Q: What does GGA-PBEsol give for CsBa (Pm-3m)?
A: The mean density of states in a window of roughly ±0.4 eV centred on E_F is 1.692 states/eV per atom and the enthalpy of mixing ΔH_mix with respect to pure Im-3m barium and Im-3m cesium is 244.6 meV/atom.

In the lab, VSe2 (P-3m1) shows a work function of 5 eV (film, 1 layer, 300 K, synchrotron photoemission).
Task: estimate the vdW-DF-cx result for a two-dimensional crystal of VSe2 (P-3m1) (4 layers) (remark: not the ground state; doubtful).
Answer: work function 5.1 eV

Q: What does PBE+D3 give for the (11-20) surface of Al2AsSb (P3m1) (6.3 Å film)?
A: The conduction band minimum below the vacuum level is 4.6 eV.

Task: estimate the r²SCAN result for the P_Si defect (site 2 of 5) in Pb3Si5 (Pmm2) (1 in 20).
Answer: lattice parameter a 3.929 Å, b-axis length 4.206 Å, lattice constant c 13.10 Å, average of the 4 shortest interatomic distances from the doping site 2.499 Å and lattice volume change on a per-atom basis 0.776 %

Q: What does GGA-PBE give for a (10-10) slab of HfTa2O6 (P-3m1) (6.3 Å film)?
A: The valence band maximum below the vacuum level is 4.8 eV.

Task: estimate the LDA result for the (11-20) surface of Al2PSb (R3m) (10.3 Å film).
Answer: theoretical VBM–CBM gap 0.4 eV

Q: What does PBE+D3(BJ) give for a two-dimensional crystal of BiSbSeTe2 (R3m) (1 layer)?
A: The cleavage energy E_cl is 0.4 J/m2.

Q: What does GGA-PBEsol give for PdAu2 (I4/mmm) (remark: doubtful)?
A: The mean density of states in a window of roughly ±0.2 eV centred on E_F is 0.380 states/eV per atom.